DFT results

| formula | symmetry | case | method | result | experiment |
|---|---|---|---|---|---|
| SrPd2Ge2 | I4/mmm, tetragonal | - | r²SCAN | electronic density of states near the Fermi level (within about 0.4 eV) 0.515 states/eV per atom | - |
| hexagonal Laves phase HfAl2 | - | Sc_Hf center, 1 in 12 | GGA-PBEsol | electronic density of states near the Fermi level (within about 0.4 eV) 0.385 states/eV per atom | - |
| TaWN2 | P3m1, trigonal | neutral V_N center (next to 3 Ta and 1 W), under +0.8% of biaxial strain in the (0001) plane, 32-atom cell | GGA-PBE | electronic density of states near the Fermi level (within about 0.4 eV) 0.479 states/eV per atom | - |
| NiCuSi | F-43m, cubic | neutral V_Cu center, 24-atom cell | GGA-PBEsol | electronic density of states near the Fermi level (within about 0.4 eV) 0.455 states/eV per atom | - |
| HfWN | P31m, trigonal | C_N center (site 1 of 2), 16.7% C | GGA-PBEsol | electronic density of states near the Fermi level (within about 0.4 eV) 0.298 states/eV per atom | - |
| Ta3VW2N6 | Pmm2, orthorhombic | O_N center (next to 4 Ta and 2 W), 8.33% O | vdW-DF-cx | electronic density of states near the Fermi level (within about 0.4 eV) 0.408 states/eV per atom | - |
| CsScCl3 | Pm-3m, cubic | - | GGA-PBE | electronic density of states near the Fermi level (within about 0.4 eV) 0.569 states/eV per atom; shear modulus (VRH average) 19.52 GPa; E_Hill 49.14 GPa; C11 67.67 GPa; C12 17.05 GPa; C44 16.40 GPa | - |
| Fe2AsI | - | sheet | GGA-PBE | electronic density of states near the Fermi level (within about 0.4 eV) 0.738 states/eV per atom; spin polarization P close to the Fermi level -9.40 %; maximum local spin moment 2.489 Bohr magnetons | - |
| half-Heusler NiMnSb | F-43m, cubic | - | LDA | electronic density of states near the Fermi level (within about 0.4 eV) 0.295 states/eV per atom; spin polarization P close to the Fermi level 72.34 %; maximum local spin moment 3.901 Bohr magnetons | ordered moment = 3.85 μB (for Mn, XMCD sum rules) |
| Nb2WMoSe8 | Pmm2, orthorhombic | neutral He_i center, 24-atom cell | rev-vdW-DF2 | electronic density of states near the Fermi level (within about 0.4 eV) 0.506 states/eV per atom | - |
| Ti2SiGe | C2/m, monoclinic | Ga_Si center, 1 in 7 | r²SCAN | electronic density of states near the Fermi level (within about 0.4 eV) 0.567 states/eV per atom | - |
| Cr2CGe MAX phase | - | - | GGA-PBEsol | electronic density of states near the Fermi level (within about 0.4 eV) 0.979 states/eV per atom | - |
| BaRuNiAs2 | I-4m2, tetragonal | neutral V_Ba center, 25-atom cell | rev-vdW-DF2 | electronic density of states near the Fermi level (within about 0.4 eV) 0.698 states/eV per atom | - |
| Ag3As | P63/mmc, hexagonal | neutral Ag_i center, 24-atom cell | r²SCAN | electronic density of states near the Fermi level (within about 0.4 eV) 0.242 states/eV per atom | - |
| YSc5N6 | P-3m1, trigonal | neutral Li_i center, 36-atom cell | rev-vdW-DF2 | electronic density of states near the Fermi level (within about 0.4 eV) 0.071 states/eV per atom | - |
| ZrTiSi2 | Pmc21, orthorhombic | Nb_Zr center (site 2 of 2), 12.5% Nb | GGA-PBE | electronic density of states near the Fermi level (within about 0.4 eV) 0.391 states/eV per atom | - |
| Be4ReGa | F-43m, cubic | Al_Ga center, 1 in 4 | GGA-PBE | electronic density of states near the Fermi level (within about 0.4 eV) 0.481 states/eV per atom | - |
| Al4Zr2C5 | R-3m | neutral C vacancy (next to 5 Al), 33-atom cell | GGA-PBEsol | electronic density of states near the Fermi level (within about 0.4 eV) 0.086 states/eV per atom | - |
| BaPtSi3 | I4mm, tetragonal | - | r²SCAN | electronic density of states near the Fermi level (within about 0.4 eV) 0.312 states/eV per atom | - |
| BaSc4Si3 | P4/mmm, tetragonal | - | LDA | electronic density of states near the Fermi level (within about 0.4 eV) 0.754 states/eV per atom | - |
| ZrWS2 | Pmm2, orthorhombic | - | revPBE | electronic density of states near the Fermi level (within about 0.4 eV) 0.541 states/eV per atom | - |
| ThSi2-type BaGe2 | - | - | r²SCAN | electronic density of states near the Fermi level (within about 0.4 eV) 0.347 states/eV per atom | - |
| HfZr2VSe8 | C2/m, monoclinic | - | PBE+D3(BJ) | electronic density of states near the Fermi level (within about 0.4 eV) 0.394 states/eV per atom; spin polarization P close to the Fermi level 61.72 %; maximum local spin moment 1.223 Bohr magnetons | - |
| Hf2Ti3N5 | Immm | Se substituting for N (next to 6 Ti), 20% Se | LAK | electronic density of states near the Fermi level (within about 0.4 eV) 0.495 states/eV per atom | - |